Simulation summary

Measurements on MnCr2S4 (Fd-3m) find a saturation moment per atom of 0.181 μB (spinel, 4.2 K, at 10 kOe).
Task: estimate the DFT-r2SCAN result for spinel manganese thiochromite (space group #227).
Answer: total magnetic moment per atom 0.86 μB/atom

Q: What does DFT-HSE06 give for CrMnSiV2 (space group #19)?
A: The calculated electronic band gap is 0.00 eV.

Q: What does DFT-r2SCAN give for NiSc(211) (space group #221) (NSP calculation)?
A: The surface formation energy is 1.61 J/m^2.

Q: What does DFT-r2SCAN give for Sr2AgInP2H2 (space group Pccm)?
A: The incompressibility is 47 GPa.

Task: estimate the rev-vdW-DF2 result for MoN2Zn (space group #160).
Answer: ΔE_f -0.43 eV atom⁻¹

Q: What does Meep, on r2SCAN with the gap of HSE06 give for PuO3 (plutonium(VI) oxide) (space group #15)?
A: The extinction ratio of the wire grid at 248 nm is 15.4 dB and the optical transmission through the wire-grid polarizer (WGP) at 248 nm is 59 %.

Q: What does DFT-r2SCAN give for B2BeO4 (space group #14)?
A: The G is 163 GPa and the Young's modulus is 385 GPa.

Q: What does Boltzmann equation in r2SCAN+rVV10, with Mg's mass set to 112.4 give for MgSb2 (space group #98) (temperature: 300, mass of: Mg, mass: 112.4)?
A: The Tr(κ_ph)/3 at T = 300 K from the phonon Boltzmann equation at the r2SCAN level, with one atomic species assigned a different mass is 2.12 W/(m·K), the largest principal value of the r2SCAN BTE lattice thermal conductivity tensor at 300 K with the mass of one element artificially altered is 2.74 W/(m·K), the r2SCAN BTE phonon thermal conductivity κ_ph in the direction of poorest heat conduction at 300 K, with one element assigned a different mass is 1.82 W/(m·K), the ratio of maximum to minimum directional lattice thermal conductivity at 300 K from the Boltzmann transport equation with r2SCAN and an altered atomic mass for one element is 1.51, the isotopically pure average lattice thermal conductivity at 300 K (r2SCAN, BTE, one element's mass changed) is 2.14 W/(m·K) and the mean fractional linewidth ⟨Γ/ω⟩ at T = 300 K from the phonon BTE (r2SCAN, one element assigned a different mass) is 1.60 %.

Q: What does r2SCAN+rVV10 give for Ag2HgGeTe2S2 (space group C2)?
A: The V/N is 26.4 A^3/atom.

Task: estimate the DFT-r2SCAN result for NOsW2(10-11) (space group #194).
Answer: surface formation energy 3.28 J/m^2

Task: estimate the DFT-HSE06 result for F10H5Li4Mg4Rb3 (space group #38).
Answer: calculated electronic band gap 6.40 eV

Task: estimate the DFT-r2SCAN result for La3NaO4 (space group #221).
Answer: width of the transparency window above the lowest plasmon 0.51 eV, energy width of the hyperbolic regime 0.00 eV, C* (CIE L*C*h) 81, CIE L* 72, CIELAB red–green component 17 and b* 80

Q: What does DFT-r2SCAN give for CoFeNi2 (space group #63)?
A: The largest atom-resolved magnetic moment is 2.99 μ_B, the magnetization is 1.57 T and the energy of the lowest non-ferromagnetic order relative to the ferromagnetic state is 89 meV per magnetic atom.

Task: estimate the DFT-r2SCAN result for BeCu2Se4Si (space group #7).
Answer: V/N 19.7 A^3/atom

Q: What does DFT-r2SCAN give for O6Rb12W (space group #148)?
A: The total magnetic moment per atom is 0.00 μB/atom.

Task: estimate the DFT-HSE06 result for HgW6O18 (space group P6) (temperature: 300).
Answer: HSE06 κ_ph(300 K) along the crystallographic c axis from the Peierls–Boltzmann equation 8.75 W/(m·K)

Q: What does DFT-r2SCAN give for LaNb3O6 (space group #189)?
A: The calculated E_g (direct) is 1.61 eV.

In the lab, Fe4P12Y (Im-3) shows a bulk modulus of 144 GPa (filled skutterudite).
Task: estimate the DFT-r2SCAN result for Fe4P12Y (space group #204).
Answer: incompressibility 166 GPa

As measured, FeSe2 (Pnnm) has a thermal conductivity of 7.96 W/(m K) (polycrystal, 99.7% dense, 300 K, less the electrons' part, laser flash).
Task: estimate the Boltzmann equation in r2SCAN result for ferroselite (iron diselenide).
Answer: fractional contribution of intermode tunnelling to κ_ph at T = 300 K from the phonon Boltzmann equation in r2SCAN 0.28 %, ratio of largest to smallest principal lattice thermal conductivity at 300 K from the phonon Boltzmann equation at the r²SCAN level 1.17, smallest principal value of the lattice thermal conductivity tensor at 300 K from the Boltzmann transport equation with r²SCAN 25.30 W/(m·K), mean phonon Γ/ω at 300 K (r2SCAN BTE) 0.23 % and κ_l,avg at T = 300 K (r²SCAN) 27.54 W/(m·K)

Task: estimate the r2SCAN+U, from the elastic constants result for CuO2Pd (space group #53).
Answer: polycrystalline longitudinal sound velocity 5.62 km/s, S-wave velocity V_S of the polycrystalline aggregate 2.39 km/s and elastic Debye temperature 338 K

Task: estimate the DFT-r2SCAN result for DyMn2O8Sr3 (space group #38).
Answer: ΔE_f -2.91 eV atom⁻¹

Q: What does DFT-r2SCAN give for BaNb2O8Ra2 (space group #15)?
A: The ΔE_f is -3.11 eV atom⁻¹.

Q: What does DFT-HSE06 give for AgAlAuGaTe4 (space group #82)?
A: The calculated E_g (direct) is 1.08 eV, the ρ is 6.23 g/cm3 and the energy relative to competing phases is 13 meV atom⁻¹.

Q: What does DFT-PBEsol give for B8Mg3Sc (space group #191)?
A: The resistivity ρ at 300 K is 10.5 uOhm cm.

Task: estimate the HSE06 with independent particles result for AgMgF5 (space group C2/c) (wavelength: 193).
Answer: HSE06 absorption coefficient at 193 nm 88.79 per μm, electronic contribution to the relative permittivity from HSE06 bands at the independent-particle level 2.75 and Abbe number from the HSE06 band structure 11.6

Q: What does DFT-r2SCAN give for VW (space group Pm-3m)?
A: The incompressibility is 259 GPa.

As measured, BaLa2O5Zn (I4/mcm) has a volume of 15.37 Å³/atom (diffraction).
Q: What does a learned potential, at 300 K with vibrations, on a structure that the potential relaxed and DFT didn't give for BaLa2O5Zn (space group #140)?
A: The volume at 300 K from a machine-learned potential including vibrational effects is 15.36 A^3/atom.

Task: estimate the r2SCAN, from the optical spectrum result for La4TiNb4O15 (space group R-3c) (wavelength: 633, thickness: 10).
Answer: conduction-electron plasma energy 2.45 eV

Task: estimate the DFT-HSE06 result for Ruddlesden-Popper Ba2SnO4 (space group I4/mmm).
Answer: calculated electronic band gap 4.45 eV

Task: estimate the DFT-r2SCAN result for Th4CN3 (space group Pm-3m).
Answer: G 91 GPa and Young's modulus 234 GPa

Q: What does DFT-r2SCAN give for AlNb4PtTa2(010) (space group #47)?
A: The surface formation energy is 2.42 J/m^2.

Q: What does r2SCAN with the coupling to phonons give for Mg2ZrN2 (space group P-3m1)?
A: The γ (r2SCAN, with SOC correction if any) is 3.63 mJ/(mol K²).